Simulation summary

r²SCAN+D3(BJ) gives Ba3Al3Si2GeH3 (R3) (remark: doubtful: it includes the strain energy of another functional's geometry) a mixing enthalpy with respect to P3m1 BaAlGeH and P3m1 BaAlSiH of -0.131 meV/atom.
Tersoff (force field) predicts that zinc-blende GaAs (F-43m) (+3% biaxial strain in the (001) plane) has a volume of 23.4 Å³/atom. As measured, unstrained GaAs (F-43m) has a volume of 22.59 Å³/atom (diffraction).